Simulation summary

When MnPt$_5$ (#65) is calculated with HISS, the volume is 15.1 Å³ per atom.
We ran PBEsol on VFe$_2$ (#139) (remark: doubtful) and found that its volume is 11.4 Å³ per atom.
Experimentally, unstrained MoIr3 (P63/mmc) has a volume of 14.29 Å³/atom (diffraction). We ran PET-MAD-S 1.6 (machine-learned potential) on MoIr3 (P63/mmc) (+1.2% biaxial strain in the (11-20) plane) and found that its volume is 14.7 Å³ per atom.
We ran MACE-MPA-0+D3(BJ) (machine-learned potential) on RbCaSbBr$_6$ (#149) and found that its volume is 38.1 Å³ per atom.
Experimentally, MgO (Fm-3m) has a volume of 9.35 Å³/atom (300 K, diffraction). We ran PBEsol on magnesium oxide (MgO) (#225) and found that its volume is 9.3 Å³ per atom.
We ran PET-OMAD-S (machine-learned potential) on V$_3$W$_5$ (#229) and found that its volume is 14.7 Å³ per atom.
When CuAg (#191) is calculated with PET-OMat-S (machine-learned potential), the volume is 17.0 Å³ per atom.
We ran PBEsol on MgV$_4$GaC$_2$ (#187) and found that its volume is 12.3 Å³ per atom.
As measured, unstrained SrTiO3 (I4/mcm) has a volume of 11.84 Å³/atom (diffraction). When tetragonal strontium titanate (#140) (+2% strain applied along the [100] axis) is calculated with PBEsol, the volume is 11.9 Å³ per atom.
When ZrTiPd (#107) is calculated with r²SCAN, the volume is 18.0 Å³ per atom.
We ran revTPSS on Sr3InO (Pm-3m) (+1% biaxial strain in the (001) plane) and found that its volume is 28.3 Å³ per atom.
When AuCu$_5$ (#123) is calculated with HSE06, the volume is 13.0 Å³ per atom.
When HfTi$_2$Zn$_3$ (#164) is calculated with PET-OMat-S (machine-learned potential), the volume is 16.4 Å³ per atom.
We ran r2SCAN+D3(BJ) on Ca4O4Br3Cl (Cm) and found that its volume is 21.0 Å³ per atom.
We ran r²SCAN on HgZn$_2$SeTe$_2$ (#44) and found that its volume is 28.7 Å³ per atom.
We ran r²SCAN on CaSnSe2 (P4/mmm) and found that its volume is 26.8 Å³ per atom.